Computed values

When MgGe2S2Se in Immm is calculated with GGA-PBEsol (remark: doubtful), the mean electronic relative permittivity is 20.52 and the long-wavelength refractive index (mean over directions) is 4.530.
We ran WC on Hf6NiSb2 in P-62m, hexagonal (remark: doubtful: it includes the strain energy of another functional's geometry) and found that its formation energy is -0.51 eV per atom.
When BiAsTe2S in P2/m is calculated with r2SCAN+D3(BJ), the hole mass (harmonic mean over directions) is 0.293 m_e.
When Hf4Sn2Bi5Sb in Fmm2, orthorhombic is calculated with r2SCAN meta-GGA, the density is 11.48 g/cm³, the mean distance to the nearest neighbour is 3.046 Å, the lattice constant a is 8.340 Å, the lattice constant b is 8.342 Å, the lattice constant c is 17.61 Å and the mean distance from Sb to its 5 nearest neighbours is 3.110 Å.
We ran DSH+SOC on XeF2 in I4/mmm, tetragonal (at a pressure of 2 GPa) and found that its calculated smallest direct gap is 6.420 eV.
We ran MACE-MPA-0 (machine-learned potential) on LaPdZn2Al in Imm2 and found that its lowest optical phonon at the zone centre (negative if imaginary) is 69.55 cm⁻¹.
We ran PET-MAD-S 1.6+D3(BJ) (machine-learned potential) on trigonal Se in P3121, trigonal and found that its mean lattice thermal conductivity at 300 K is 1.498 W/(m K), its lattice thermal conductivity across the c axis at 300 K is 0.555 W/(m K), its lattice thermal conductivity along the c axis at 300 K is 3.385 W/(m K) and its mean lattice thermal conductivity at 300 K with a single isotope of each element is 1.518 W/(m K). Measurements on it find a thermal conductivity of 0.02 W/(cm K) (hexagonal, 300 K), a thermal conductivity of 1.37 W/(m K) (gray (trigonal), in the basal plane, 273 K) and a thermal conductivity of 4.52 W/(m K) (along c, 300 K, compiled reference value).
We ran r2SCAN meta-GGA on Ta2Co in I4/mcm, tetragonal (biaxially strained by -1% in the (001) plane) and found that its lowest optical phonon at the zone centre (negative if imaginary) is 101.0 cm⁻¹.